Calculated properties

DFT-PBEsol predicts that AlInO3 [R3c] has a V/N of 10.2 Å3/atom.
SevenNet-0 (machine-learned potential) gives FeCo₂(0001) [P-3m1, No. 164] (slab thickness = 6.1 Å) a γ_surf of 1.42 J/m^2.
DFT-r2SCAN gives RuCuAl₄(11-20) [R-3m, No. 166] (slab thickness = 8.1 Å) an average DOS within approximately ±0.2 eV of the Fermi level of 0.433 states/eV per atom.
revPBE+D3(BJ) predicts that a two-dimensional (2D) nanosheet of CdCl₂ (cadmium chloride) [R-3m, No. 166] (layer count 2) has an ionisation energy of 7.92 eV.
MACE-MPA-0 (machine-learned potential) gives TiVSi₄ [P2/c, No. 13] a GH of 113.3 GPa, a Hill-averaged Young's modulus of 275.5 GPa, a VRH Poisson's ratio of 0.216, a polycrystalline longitudinal elastic wave velocity vl of 8.411 km s⁻¹, a transverse acoustic velocity vT in polycrystalline form of 5.063 km s⁻¹ and a Debye temperature from elastic constants of 705.0 K.
DFT-PBE predicts that PtCrSb₂(10-10) [P-3m1, No. 164] (slab thickness = 14.3 Å) has a magnetic moment of 0.82 μB/atom.
DFT-PBE gives Na3SbSe2S2 [Fmm2] a density ρ of 3.312 g cm⁻³, an avg. NN distance rNN of 2.614 Å, an a-axis lattice constant of 9.941 Å, a lattice constant b of 10.89 Å, a unit-cell parameter c of 7.649 Å and a mean nearest-neighbour distance of S of 2.363 Å.
DFT-PBEsol predicts that the (110) surface of InGaSe2 [P4/mmm] (8.5 Å film) has an average DOS within approximately ±0.2 eV of the Fermi level of 0.422 states/eV per atom.
DFT-PBE gives RhCoAl2 [P4/mmm] an elastic stiffness c12 of 129.7 GPa, an elastic stiffness c13 of 125.0 GPa, an elastic stiffness c33 of 317.9 GPa, an elastic stiffness c44 of 122.0 GPa, a maximum local spin moment of 0.308 μB and a VRH Poisson's ratio of 0.258.
PBE+U+D3(BJ) predicts that Na₃Cu₂F₅(110) [I4/mmm, No. 139] (slab thickness = 9.5 Å) (remark: doubtful: it includes the strain energy of another functional's geometry) has a γ_surf of 0.59 J/m^2.
In experiments on NbC (Fm-3m), the work function is 3.8 eV. DFT-PBEsol predicts that rock-salt niobium carbide(001) [Fm-3m, No. 225] (slab thickness = 11.1 Å) has a work function Φ of 3.76 eV.
Experimentally, MgZn2O3 (alloy, P63mc) has a band gap of 3.99 eV (film, optical transmission). DFT-PBE gives MgZn₂O₃ [P3m1, No. 156] a calculated max. energy gap near EF of 1.185 eV and a calculated highest occupied to lowest unoccupied eigenvalue gap of 1.185 eV.